r²SCAN+SOC gives LaRh₂Cu₄ in I4/mmm a mean atomic volume of 15.2 Å³/atom.
hybrid DFT (HSE06) gives BeSe in P4₂/mnm (under uniaxial strain of -1% in the [001] direction) a mean atomic volume of 17.7 Å³/atom.
DFT (r2SCAN) gives NaLa₂TaSO₅ in Pc a mean atomic volume of 16.6 Å³/atom.
PET-OMat-S (machine-learned potential) gives Zr2AgAl3 in R-3m a mean atomic volume of 18.0 Å³/atom.
SevenNet-0 (machine-learned potential) gives MgY₂ScN in P4/mmm a mean atomic volume of 21.6 Å³/atom.
r²SCAN+rVV10 predicts that MgFe₂SiP in I4mm has a mean atomic volume of 13.1 Å³/atom.
hybrid DFT (HSE06) gives TiIrCoAl in F-43m (at 16 gigapascals) a mean atomic volume of 12.6 Å³/atom.
DFT (PBEsol) predicts that InGa₂Al₂N₅ in Imm2 has a mean atomic volume of 11.7 Å³/atom.
optB86b-vdW gives SrB₂SiO₆ in R-3 a mean atomic volume of 10.3 Å³/atom.
DFT (r2SCAN) predicts that VW₂CN₂ in C2 (at 5 gigapascals) has a mean atomic volume of 9.6 Å³/atom.
MS2 predicts that MgIrAgAl in F-43m has a mean atomic volume of 15.1 Å³/atom.
DFT (r2SCAN) gives InSbS3 in Pnma a mean atomic volume of 24.5 Å³/atom.
As measured, AlTaO4 (C2/m) has a volume of 11.73 Å³/atom (diffraction). BLYP gives AlTaO₄ in P2/c a mean atomic volume of 10.6 Å³/atom.
PBEsol+D3(BJ) gives KNaAg₂Se₂ in P-3m1 (remark: doubtful: it relaxed to a cell whose proportions differ from the given one's by over 8%) a mean atomic volume of 21.9 Å³/atom.
AM05 gives ZnScS₂ in R-3m a mean atomic volume of 17.0 Å³/atom.
LAK predicts that Ti₄NiZn in P4/mmm has a mean atomic volume of 15.9 Å³/atom.
HSE06+D3(BJ) gives Sn₃S₂Se₄ in P3m1 (under uniaxial strain of -0.5% in the [0001] direction) a mean atomic volume of 23.6 Å³/atom.
DFT (PBEsol) predicts that Sn2SeTe in Pmmn has a mean atomic volume of 28.7 Å³/atom.
AM05 predicts that ScNiAs in F-43m has a mean atomic volume of 16.0 Å³/atom.
MACE-MPA-0+D3(BJ) (machine-learned potential) predicts that Hf₂ZrSSe₅ in Cm ((001)-plane biaxial strain: -1%) has a mean atomic volume of 23.3 Å³/atom.
B3PW91 gives PbSiN₂ in I-42d a mean atomic volume of 13.6 Å³/atom.
vdW-DF gives Ta₂P₃ in P-6m2 a mean atomic volume of 17.8 Å³/atom.
DFT (r2SCAN) gives AgIn₅ in P4/mmm a mean atomic volume of 24.3 Å³/atom.
PET-OMAD-S (machine-learned potential) gives Ga₃Al₂P₂Sb₃ in R3m a mean atomic volume of 25.0 Å³/atom.